Computed values

Within DFT-PBE, Sr2Mn14In3 (R-3) is found to have a mean atomic volume of 17.7 Å³/atom.
Within WC, tetragonal SnWO₅ (I4mm, tetragonal) is found to have a mean atomic volume of 18.9 Å³/atom.
Within SevenNet-0+D3(BJ) (machine-learned potential), hexagonal BaTiO₃ (uniaxial strain ∥ [0001]: +1%) is found to have a mean atomic volume of 13.4 Å³/atom. Experiment gives unstrained BaTiO3 (P63/mmc) a volume of 13.21 Å³/atom (296 K, diffraction).
Cr6CdGe (Pm-3) (-0.8% biaxial strain in the (001) plane) was studied in MACE-MPA-0 (machine-learned potential), where its mean atomic volume equals 12.8 Å³/atom.
hexagonal ErGdNiSb₂ (P6₃mc, hexagonal) was studied in PBE+U, where its mean atomic volume equals 24.3 Å³/atom.
tetragonal Al₅PAs₄ (I-4, tetragonal) (biaxial ε_∥ = -4.5%, (001) plane) was studied in DFT-PBEsol, where its mean atomic volume equals 21.3 Å³/atom.
Within DFT-PBE, InGaAlP3 (P3m1) is found to have a mean atomic volume of 23.0 Å³/atom.
trigonal ScLuO₃ (P3m1, trigonal) was studied in SevenNet-0 (machine-learned potential), where its mean atomic volume equals 12.0 Å³/atom.